{"compound": "Co3Pt3Ni2", "space_group": "Pmm2", "method": "DFT (LDA)", "net magnetic moment μ [μB/atom]": 0.91}
{"compound": "SnSi4Ge5", "space_group": "I-4m2", "method": "DFT-HSE06", "calculated energy gap [eV]": 0.79}
{"compound": "trigonal Cd₂HgS₂Se", "space_group": "#156", "method": "DFT-PBE", "G_VRH [GPa]": 15.77, "Hill Young's modulus EH [GPa]": 42.75, "C11 [GPa]": 75.42, "C12 [GPa]": 38.63, "C13 [GPa]": 33.52, "C33 [GPa]": 81.08}
{"compound": "rhombohedral Nb₃Sn₂V₃", "space_group": "#155", "system": "under biaxial strain of +1.6% in the (0001) plane, other dimensions fixed", "method": "DFT (LDA)", "mean nearest-neighbor separation [Å]": 2.627, "min. Nb–1NN distance [Å]": 2.560, "distance from niobium to the furthest atom in its first coordination sphere [Å]": 3.213}
{"compound": "tetragonal PZT 50/50 (Pb₂ZrTiO₆)", "space_group": "#123", "system": "initial structure: P4/mmm", "method": "DFT-PBEsol", "calculated Eg^dir [eV]": 1.559}
{"compound": "PbSnP2", "space_group": "R3m", "system": "+1.5% biaxial strain in the (0001) plane", "method": "DFT (LDA)", "calculated Eg^dir [eV]": 0.438}
{"compound": "h-boron nitride", "experimental value": "volume = 9.04 Å³/atom (diffraction)", "method": "DFT (LDA)", "cell volume per atom [A^3/atom]": 8.7}
{"compound": "α-molybdenum trioxide", "experimental value": "MoO3 (orthorhombic alpha-MoO3, Pnma): smallest direct gap = 3.2 eV (nanostructure, diffuse reflectance spectroscopy)", "method": "rev-vdW-DF2", "calculated Eg^dir [eV]": 2.632}